Calculated properties

We ran rev-vdW-DF2 on BeS (beryllium sulfide) in #129 and found that its lowest optical phonon at the zone centre (negative if imaginary) is 240.5 cm⁻¹, its mean lattice thermal conductivity at 300 K is 43.46 W/(m K), its lattice thermal conductivity across the c axis at 300 K is 63.66 W/(m K), its lattice thermal conductivity along the c axis at 300 K is 3.061 W/(m K) and its mean lattice thermal conductivity at 300 K with a single isotope of each element is 44.40 W/(m K).
We ran optB88-vdW on Ca3SnGe2Te6 in #1 and found that its energy of formation is -0.98 eV per atom.
When CdAu2GeS2Se2 in C2 is calculated with DFT-r2SCAN, the static permittivity is 8.2.
When Nb5Fe in P4/mmm is calculated with DFT-HSE06, the density of states within about 0.2 eV of the Fermi level is 0.832 states/eV per atom, the spin polarisation near the Fermi level is 3.70 % and the largest spin moment on one atom is 2.845 μB.
We ran r2SCAN+SOC on HfScIn in #129 and found that its energy of formation is -0.28 eV per atom.
When NbLiCu4 in #216 is calculated with DFT-PBEsol, the bulk modulus is 141 GPa.
When In4As3Bi in P-43m is calculated with PET-OMAD-S (machine-learned potential), the bulk modulus is 46 GPa.
When KCuCl2 in #122 is calculated with DFT-r2SCAN, the mean electron mass is 0.39 electron masses.
We ran DFT-r2SCAN on SrVP2O8 in #12 and found that its net moment is 0.08 μB per atom.
We ran DFT-PBEsol on V4NiPd in #10 and found that its volume is 12.7 Å³ per atom.
Measurements on Ag3SbS3 (R3c) find a volume of 21.94 Å³/atom (diffraction). We ran DFT-PBEsol on pyrargyrite (silver thioantimonite) and found that its volume is 21.3 Å³ per atom.
When Cd4SSe3 in #160 (+2% biaxial strain parallel to (0001)) is calculated with PET-OMat-S (machine-learned potential) (remark: without LO-TO splitting), the top optical phonon is 252 cm⁻¹.
When Sr2AlTaO6 (strontium aluminum tantalate) in #87 is calculated with DFT-r2SCAN, the elastic constant C33 is 324.6 GPa, the elastic constant C44 is 132.1 GPa, the Poisson's ratio (Hill average) is 0.239, the longitudinal speed of sound in a polycrystal is 7.178 km/s, the transverse speed of sound in a polycrystal is 4.205 km/s and the elastic Debye temperature is 609.6 K.
We ran DFT-r2SCAN on La6Al2O in #225 (uniaxial strain ε = +1.5% along [110]) and found that its lowest optical phonon at the zone centre (negative if imaginary) is 11.54 cm⁻¹.
Measurements on Ga2O3 (C2/m) at ambient pressure find a band gap of 4.8 eV (approximate). When Ga2O3 (gallium oxide) in #148 (P = 3 GPa) is calculated with DFT-HSE06, the calculated band gap is 4.76 eV.
We ran SevenNet-l3i5 (machine-learned potential) on α-TiPd (shear strain of +1.12% between the [001] and [100] directions) and found that its lowest optical phonon at the zone centre (negative if imaginary) is 67.65 cm⁻¹.
We ran DFT-r2SCAN on CdSnS2 in #12 and found that its lattice constant a is 13.17 Å, its lattice constant b is 3.992 Å, its lattice constant c is 6.929 Å, its density is 5.461 g/cm³, its mean distance to the nearest neighbour is 2.768 Å and its β of the conventional cell is 99.71 °.
When ZrGe2O6 in #162 is calculated with PET-OMAD-S (machine-learned potential) (remark: without LO-TO splitting), the top optical phonon is 741 cm⁻¹.
Experiment gives In2S3 (R-3c) a = 6.561, c = 17.57 Å (diffraction). Experiment gives In2S3 (β, I41/amd) a density of 4.613 g/cm³ (single crystal). When epsilon-indium sulfide is calculated with DFT-HSE06, the lattice constant a is 6.587 Å, the lattice constant c is 17.67 Å, the density is 4.890 g/cm³, the mean distance to the nearest neighbour is 2.561 Å, the shortest distance from S to its first shell of neighbours is 2.561 Å and the longest distance from S to its first shell of neighbours is 2.706 Å.
When NbVO5 in Pmn21 (+2.4% biaxial strain in the (001) plane) is calculated with DFT-HSE06, the calculated smallest direct gap is 3.667 eV.
We ran DFT-PBEsol on Mg4InGaBi2N8 in #6 and found that its lowest optical phonon at the zone centre (negative if imaginary) is 72.02 cm⁻¹.
When Zr4Ta4AgAu3 in #107 is calculated with r2SCAN+D3(BJ)-ATM, the energy of formation is -0.28 eV per atom.
We ran DFT-PBEsol on Sc7InN8 in #65 and found that its lowest optical phonon at the zone centre (negative if imaginary) is 149.2 cm⁻¹, its mean lattice thermal conductivity at 300 K is 15.83 W/(m K) and its mean lattice thermal conductivity at 300 K with a single isotope of each element is 15.85 W/(m K).
We ran vdW-DF2 on MoN2F4 in #2 and found that its calculated band gap is 0.18 eV.